First-principles data

BaSrAgBi (F-43m) | HSE06 | lattice constant a 8.268 Å | density 6.366 g/cm³ | mean distance to the nearest neighbour 3.580 Å
chalcostibite copper antimony disulphide (Pnma), pressurized to 1.5 GPa | HSE06 | lattice constant a 5.998 Å | lattice constant b 3.773 Å | lattice constant c 14.39 Å | density 5.086 g/cm³ | mean distance to the nearest neighbour 2.338 Å | shortest distance from S to its first shell of neighbours 2.300 Å [experiment: CuSbS2 (chalcostibite, Pnma) at ambient pressure: density = 5.011 g/cm³ (calculated from X-ray cell); CuSbS2 (orthorhombic chalcostibite, Pnma): a = 6.021, b = 3.802, c = 14.501 Å (powder XRD, on the paper's own axes)]
CoB (I41/amd), +0.5% biaxial strain in the (001) plane | r2SCAN | lattice constant a 2.944 Å | lattice constant c 14.19 Å | density 7.532 g/cm³ | mean distance to the nearest neighbour 1.918 Å | shortest distance from B to its first shell of neighbours 1.803 Å | longest distance from B to its first shell of neighbours 1.803 Å [experiment: unstrained CoB (Pnma): density = 7.29 g/cm³]
Ag₃NiCo₃Ru (P1), P1-ordered, unlike-pair fraction 40% | PBEsol | lattice constant a 4.843 Å | lattice constant b 5.232 Å | lattice constant c 8.957 Å | density 10.38 g/cm³ | mean distance to the nearest neighbour 2.473 Å
Pt₃ReY₂Si₄ (P4̄m2) | PBEsol | lattice constant a 4.150 Å | lattice constant c 9.781 Å | density 10.46 g/cm³ | mean distance to the nearest neighbour 2.560 Å
hexagonal tungsten monocarbide, uniaxial strain ε = +1.2% along [11̄00] | r2SCAN | lattice constant a 2.936 Å | lattice constant c 2.833 Å | density 15.50 g/cm³ | mean distance to the nearest neighbour 2.200 Å | shortest distance from W to its first shell of neighbours 2.200 Å | longest distance from W to its first shell of neighbours 2.211 Å [experiment: unstrained WC (P-6m2): density = 15.7 g/cm³ (pore-free); unstrained WC (hexagonal, P-6m2): a = 2.906, c = 2.838 Å (X-ray diffraction)]
La8IrRuZn6 (Cmmm) | r2SCAN | lattice constant a 7.375 Å | lattice constant b 14.90 Å | lattice constant c 7.374 Å | density 7.367 g/cm³ | mean distance to the nearest neighbour 3.171 Å | shortest distance from Ru to its first shell of neighbours 3.159 Å
HfCe₂O₆ (P3̄m1) | PBEsol | lattice constant a 3.754 Å | lattice constant c 9.085 Å | density 8.305 g/cm³ | mean distance to the nearest neighbour 2.238 Å
ordered Ta₀.₆₂₅Nb₀.₃₇₅ (P4/mmm), (001) plane strained biaxially by -0.75% | r2SCAN | lattice constant a 3.280 Å | lattice constant c 13.34 Å | density 13.69 g/cm³ | mean distance to the nearest neighbour 2.852 Å | shortest distance from Nb to its first shell of neighbours 2.852 Å | longest distance from Nb to its first shell of neighbours 2.857 Å
NiBa₃O₄ (R3̄c), uniaxial strain ε = -1% along [0001] | r2SCAN | lattice constant a 7.845 Å | lattice constant c 16.50 Å | density 6.058 g/cm³ | mean distance to the nearest neighbour 2.275 Å | shortest distance from Ba to its first shell of neighbours 2.731 Å | longest distance from Ba to its first shell of neighbours 2.846 Å
ordered Cd₂Sn₀.₅Si₀.₅O₄ (P2/m), pressurized to 3 GPa | r2SCAN | lattice constant a 5.532 Å | lattice constant b 3.057 Å | lattice constant c 9.685 Å | density 7.348 g/cm³ | mean distance to the nearest neighbour 2.027 Å | shortest distance from Sn to its first shell of neighbours 2.052 Å
RuNiCu (Imm2), at 7.5 GPa | r2SCAN | lattice constant a 2.508 Å | lattice constant b 3.593 Å | lattice constant c 7.725 Å | density 10.65 g/cm³ | mean distance to the nearest neighbour 2.508 Å | shortest distance from Ni to its first shell of neighbours 2.508 Å